Ag$_2$CuAu$_3$ (space group C2/m, no. 12), -1.5% uniaxial strain along [010] by r²SCAN -> volume 16.5 Å³/atom
Al$_2$In$_5$P$_4$As$_3$ (space group R3m, no. 160), +2.4% biaxial strain in the (0001) plane by PET-OMAD-S+D3(BJ) (machine-learned potential) -> volume 25.1 Å³/atom
TiNb3Ru (space group R3m) by r²SCAN -> volume 16.6 Å³/atom
Ba4Tl3InSb4 (space group Cm) by r²SCAN -> volume 38.8 Å³/atom
Hg$_3$Cd$_3$Se$_2$S$_4$ (space group Cm, no. 8) by r²SCAN -> volume 26.8 Å³/atom
GaRh$_2$BaAs (space group I4mm, no. 107) by HSE -> volume 21.1 Å³/atom
Sc$_4$AsSe$_3$ (space group Cmmm, no. 65), +3% biaxial strain in the (001) plane by DFT-LDA -> volume 20.0 Å³/atom
Ti2SSeTe2 (space group P3m1) by r²SCAN+rVV10 -> volume 24.4 Å³/atom
HfGe$_3$O$_8$ (space group Cmmm, no. 65) by GGA-PBEsol -> volume 10.2 Å³/atom
Ca2HfZr3Ir4 (space group C222) by PET-OMAD-S (machine-learned potential) -> volume 21.8 Å³/atom
CuAu-ordered InCuS$_2$ (space group P-4m2, no. 115), -0.5% biaxial strain in the (001) plane by r²SCAN -> volume 21.1 Å³/atom [measured: unstrained InCuS2 (I-42d): volume = 21.04 Å³/atom (diffraction)]
AuLu$_2$Hf (space group P4/mmm, no. 123) by MS-B86bl -> volume 23.2 Å³/atom
Ti3PtZn2 (space group P4mm) by DFT-LDA -> volume 14.8 Å³/atom
ordered Ga$_{0.4}$Al$_{0.6}$Sb (space group Cm, no. 8) by SevenNet-l3i5 (machine-learned potential) -> volume 30.0 Å³/atom
Al$_4$PAsSb$_2$ (space group P3m1, no. 156) by r²SCAN -> volume 25.4 Å³/atom
Sr$_2$BaSiO$_5$ (space group Fmmm, no. 69) by rigid-ion Morse (force field) -> volume 15.6 Å³/atom